compound; space group; case; theory; remark; result; observed
cubic Ag1 Ba2 Sb1; Fm3̄m, no. 225; -; HSEsol; -; calculated band-gap energy 0.46 eV; -
tetragonal Pt1 Si3 Sr1; I4mm, no. 107; -; r2SCAN; -; lowest zone-centre optic mode frequency (negative when imaginary) 123.8 cm-1; -
AlN; R3m; -; PET-OMAD-S (machine-learned potential); -; mean atomic volume 10.5 A^3/atom; AlN (P63mc): volume 10.43 Å³/atom (diffraction)
tetragonal Hg1 K2 Se4 Sn1; I4̄2m, no. 121; -; r2SCAN; -; "lattice parameter a 8.120 Å; c 7.053 Å; mass density 5.095 g/cc; average nearest-neighbour interatomic distance 2.794 Å; minimum first-shell coordination distance d_min of Se 2.555 Å; longest Se–neighbour distance in the first coordination sphere 2.735 Å"; "a = 8.068, c = 6.95 Å (diffraction); Hg1 K2 Se4 Sn1 (tetragonal): density 5.237 g/cm³ (X-ray density)"
rhombohedral Bi1 Li1 S1 Se1; R3m, no. 160; -; r2SCAN; -; lowest zone-centre optic mode frequency (negative when imaginary) 52.58 cm-1; -
HfPtPd2; I4/mmm; -; SOGGA; -; "near-Fermi-level density of states (DOS, window half-width ≈ 0.2 eV) 0.420 states/eV per atom; average vF 4.207 10⁵ m/s"; -
H3SBr; R3m; -3% uniaxial strain along [1-100]; rVV10; doubtful: it relaxed to a cell whose proportions differ from the given one's by over 8%; mean atomic volume 15.2 A^3/atom; -
Ni2GeSb; P-6m2; -; PBEsol; -; ΔEf -0.30 eV per atom; -
monoclinic Br4 Li1 Na1 Sr1; Cm, no. 8; -; WC; without LO-TO splitting; ω_max(Γ) 270 cm-1; -
monoclinic Br4 In1 K1 Tl2; P2/m, no. 10; biaxially strained by -1.6% in the (100) plane; PBEsol; -; mean atomic volume 34.7 A^3/atom; -
trigonal Ba1 O6 Pb1 W1; P312, no. 149; -; CHGNet 0.3.0+D3(BJ) (machine-learned potential); -; "VRH shear modulus G 29.62 GPa; modulus of elasticity (Hill average) 79.00 GPa; elastic stiffness constant C11 156.4 GPa; elastic stiffness constant C12 77.40 GPa; elastic stiffness constant C13 55.36 GPa; elastic stiffness constant C33 79.45 GPa"; -
Ba3OTe2; P-3m1; -; HSE06; -; calculated smallest valence-to-conduction band gap at the same k-point 2.477 eV; -
GaAl3As4; P-43m; -; HSE06; -; calculated band-gap energy 1.92 eV; Ga0.25Al0.75As (alloy, F-43m): band gap 2.0 eV (300 K, indirect, Schottky barrier photoresponse)
tetragonal Cd3 Pd1; I4/mmm, no. 139; -; BEEF-vdW; -; mean atomic volume 20.0 A^3/atom; -
monoclinic Ca1 Cd2 Cs2 S4; C2/m, no. 12; ε_[100] = -2.4%, uniaxial; PBEsol; -; static k value 11.0; -
Cu2GeTe3; P31m; -; revTPSS; -; near-Fermi-level density of states (DOS, window half-width ≈ 0.4 eV) 0.469 states/eV per atom; -